DFT (PBEsol) predicts that ordered MgPb<sub>2</sub>S<sub>2.5</sub>Se<sub>0.5</sub> (Pmm2) has a volume of 23.6 Å3/atom.

DFT (LDA) predicts that W (Pm-3n) has a volume of 15.7 Å3/atom. Experimentally, it has a volume of 16.42 Å³/atom (diffraction).

SevenNet-l3i5 (machine-learned potential) predicts that NbW<sub>5</sub> (P-3m1) has a volume of 16.4 Å3/atom.

PET-OMAD-S (machine-learned potential) gives La6Cu3Ni (Amm2) a volume of 24.4 Å3/atom.

DFT (PBEsol) gives ordered LaIn<sub>0.5</sub>Ga<sub>1.5</sub>Al<sub>2</sub> (Amm2) a volume of 20.8 Å3/atom.

MACE-MPA-0 (machine-learned potential) predicts that BeHg<sub>3</sub>S<sub>3</sub>Te (R3m) (-2.4% uniaxial strain along [1-100]) has a volume of 25.4 Å3/atom.

WC gives CrV<sub>3</sub> (P4/mmm) a volume of 12.5 Å3/atom.

DFT (PBEsol) gives Bi<sub>2</sub>IrLiO<sub>6</sub> (R3) a volume of 12.5 Å3/atom.

DFT (r2SCAN) predicts that Ti3Al (Pmmn) has a volume of 16.6 Å3/atom. Experimentally, Ti3Al (P63/mmc) has a volume of 16.72 Å³/atom (300 K, diffraction).

DFT (r2SCAN) gives BeSSe<sub>2</sub>Zn<sub>2</sub> (Imm2) a volume of 19.8 Å3/atom.

DFT (PBEsol) predicts that Sc3ZnO (P63/m) has a volume of 16.3 Å3/atom.

PET-OMAD-S+D3(BJ) (machine-learned potential) predicts that CaLi<sub>2</sub>Na<sub>2</sub>P<sub>2</sub> (R-3m) (-0.8% uniaxial strain along [1-100]) has a volume of 17.9 Å3/atom.

hybrid DFT (HSE06) gives LuSbSr (I4/mmm) a volume of 32.3 Å3/atom.

r2SCAN+rVV10 predicts that CsKScInCl6 (R3) has a volume of 30.9 Å3/atom.

hybrid DFT (HSE06) gives As<sub>2</sub>Ga<sub>7</sub>Sb<sub>5</sub> (R3m) (at 1 GPa) a volume of 26.7 Å3/atom.

MACE-MPA-0 (machine-learned potential) predicts that AgNb<sub>6</sub>Ta (Pm-3) has a volume of 18.3 Å3/atom.

optB86b-vdW gives OSc (P6<sub>3</sub>/mmc) a volume of 11.1 Å3/atom.

MACE-MPA-0 (machine-learned potential) gives Cs5AgO2Te (P4/mmm) a volume of 40.2 Å3/atom.

DFT (PBEsol) predicts that Hg<sub>3</sub>SSe<sub>2</sub> (Cc) has a volume of 27.6 Å3/atom.

DFT (r2SCAN) predicts that Ga5BAs6 (Pmm2) has a volume of 21.1 Å3/atom.

r2SCANh predicts that 6H-ZnS (P63mc) (at 4.5 GPa) has a volume of 18.6 Å3/atom. Experiment gives ZnS (4-layer polytype, P63mc) at ambient pressure a volume of 19.81 Å³/atom (diffraction).

PET-MAD-S 1.6 (machine-learned potential) predicts that hexagonal Si<sub>2</sub>Y has a volume of 19.2 Å3/atom. When it is measured, the volume is 17.71 Å³/atom (diffraction).

DFT (PBEsol) predicts that ordered Cd<sub>0.25</sub>Zn<sub>0.75</sub>Se<sub>0.5</sub>Te<sub>0.5</sub> (Cm) has a volume of 26.5 Å3/atom.

PET-MAD-S 1.6 (machine-learned potential) gives InAl2BSb4 (Amm2) a volume of 27.6 Å3/atom.

DFT (LDA) predicts that Cs2NaInI4 (P2/m) has a volume of 43.1 Å3/atom.

SevenNet-0 (machine-learned potential) predicts that ordered HfRhAs<sub>0.5</sub>P<sub>0.5</sub> (P-4m2) has a volume of 18.3 Å3/atom.

r2SCAN+SOC predicts that ordered Ba<sub>0.5</sub>Sr<sub>0.5</sub>GaSi (P4mm) has a volume of 26.5 Å3/atom.

DFT (r2SCAN) predicts that FNbO<sub>2</sub> (Imma) has a volume of 15.2 Å3/atom.

BEEF-vdW gives SiZn<sub>3</sub> (Cmmm) a volume of 15.6 Å3/atom.

DFT (LDA) predicts that γ-InSe (at 1.5 GPa) has a volume of 26.7 Å3/atom.

r2SCAN+SOC predicts that Nb<sub>2</sub>Pd<sub>3</sub> (Immm) (-1.5% uniaxial strain along [010]) has a volume of 15.8 Å3/atom.

PET-OMat-S (machine-learned potential) gives PdSi<sub>2</sub>Ta<sub>2</sub> (Immm) a volume of 15.4 Å3/atom.